First-principles data

crystal	symmetry	system	theory	remark	result	lab value
Hf3MnIr2	P4/mmm	-	r²SCAN	-	formation energy from the elements -0.72 eV per atom	-
Tl₄InI₅ (010)	Immm	d_slab = 6.9 Å	r²SCAN	-	CBM depth below vacuum 2.35 eV	-
MgHgS2	Pna21	(100) surface, 7.1 Å film	HSE06	-	γ_surf 0.34 J/m2	-
LaAgAsF	-	(100) film, about 8 Å thick (on the ordered crystal's own axes), with H for the outermost F	WC	-	WF 3.59 eV	-
SeS	P2₁2₁2₁	Te replacing Se (site 2 of 2), site fraction 1/16	r2SCAN+D4	doubtful: it includes the strain energy of another functional's geometry	ΔE_sub 0.08 eV	-
alpha-PbO2-type SnO₂	-	Mo replacing Sn, site fraction 1/8	r2SCAN+D3(BJ)	-	net μ_spin per cell 2 μ_B; largest local magnetic moment (spin contribution) 1.225 μ_B	-
W₂MoSe₃STe₂	Cm	-	HSE06+D3	-	computed electronic band gap 1.33 eV	-
LaIr₂GeSi (100)	I4mm	d_slab = 4.1 Å	HISS	-	computed electronic band gap 0.00 eV	-
UCuSb₂	P4/nmm	-	PBEsol+SOC	-	magnetization M 0.46 μB per atom	-
CoCuSn4	P4/mmm	(101) surface, 7.2 Å film	PBEsol	-	γ_surf 0.68 J/m2	-
ZnO	I4cm	-	PBEsol	-	V/N 13.2 Å³/atom	ZnO (P63mc): volume 11.90 Å³/atom (293 K, diffraction)
MgV₂O₂F₈	C2/m	-	MACE-MPA-0+D3(BJ) (machine-learned potential)	-	V/N 15.5 Å³/atom	-
Ca₃Al₂Si₂	Immm	-	HSE12	-	electronic DOS in a window of about ±0.2 eV centered on the Fermi energy 0.203 states/eV per atom	-
CsIBr₂ (112̄0)	R3̄m	d_slab = 9.6 Å	PBEsol	-	CBM depth below vacuum 4.03 eV	-
Sc2SiS	Cmcm	neutral Sc vacancy (7-fold site), 32-atom cell	HISS	-	electronic DOS in a window of about ±0.4 eV centered on the Fermi energy 0.353 states/eV per atom	-
ordered Cd₀.₈Hg₀.₂S₀.₈Te₀.₂ (010)	Cm	d_slab = 8.4 Å	HISS	-	E_vac − E_VBM 6.54 eV	-
Mg₄SnSb (101)	P4/mmm	d_slab = 11.8 Å	BEEF-vdW	-	WF 3.06 eV	-
ordered Sc₂Al₀.₇₅In₀.₂₅Se	R3̄m	-	SevenNet-l3i5 (machine-learned potential)	-	compression modulus 75 GPa	-
arsenopyrite-type RhP2	P21/c	-	PBEsol	-	lowest photon energy hν with α ≥ 10 μm⁻¹ 1.277 eV; R(589 nm) 48.34 %; n at 589 nm 5.092; 589 nm extinction coefficient 1.521; n at 193 nm 1.709; 193 nm extinction coefficient 2.299	-
Sr₂CuO₂Cl	R3̄m	F replacing O, site fraction 1/8	r²SCAN	-	unit cell dimension a 4.027 Å; c-axis length 27.57 Å; average nearest-neighbor distance at the doped site 2.375 Å; volume change per atom 1.223 %	-
Rh₅Zn	-	slab model of the (101) surface, thickness ≈ 10 Å, indexed as {331} in the underlying cubic cell, Ir substituted for the outermost Rh	HSE06	-	computed electronic band gap 0.00 eV	-
Ba₂CaTi₃F₁₈	Immm	-	BEEF-vdW	doubtful: it includes the strain energy of another functional's geometry	BaTiF₆–CaTiF₆ mixing energy (Fm3̄m endmembers as reference) 11.94 meV/atom	-
Li₂UTe₃ (010)	C2/m	d_slab = 19.1 Å	PBEsol	-	largest local magnetic moment (spin contribution) 2.088 μ_B	-
ordered ZrRhSb₀.₇₅As₀.₂₅	P4̄3m	-	PBEsol	-	formation energy from the elements -1.01 eV per atom	-
GdCo2B2	-	(101) film, about 10 Å thick	r²SCAN	doubtful	magnetization M 1.40 μB per atom	-
Ti6C3O2	C2/m	(110) surface, 13.0 Å film	AM05	-	electronic DOS in a window of about ±0.2 eV centered on the Fermi energy 0.463 states/eV per atom	-
VIr₈ (100)	I4/mmm	d_slab = 8.1 Å	r2SCAN+SOC	-	electronic DOS in a window of about ±0.2 eV centered on the Fermi energy 0.985 states/eV per atom	-
Cs₂RbTcO₄	I4̄2m	-	vdW-DF2	-	m_e* 1.34 m_e	-
Rh6PtGa	C2/m	neutral Pt vacancy, 32-atom cell	PBEsol	-	electronic DOS in a window of about ±0.4 eV centered on the Fermi energy 1.181 states/eV per atom	-
ordered Hf₀.₂₅Ti₀.₇₅As₀.₅P₀.₅	P3m1	Se replacing P (next to 6 Ti), site fraction 1/8	LDA	-	electronic DOS in a window of about ±0.4 eV centered on the Fermi energy 0.397 states/eV per atom	-
Ba₂LaHfO₆	C2/m	neutral Hf-on-Ba antisite defect, supercell of 30 atoms	r²SCAN	-	electronic DOS in a window of about ±0.4 eV centered on the Fermi energy 0.635 states/eV per atom	-
BSe	P3̄m1	two-dimensional (2D) nanosheet, 1-layer	LDA	-	E_vac − E_VBM 5.70 eV	-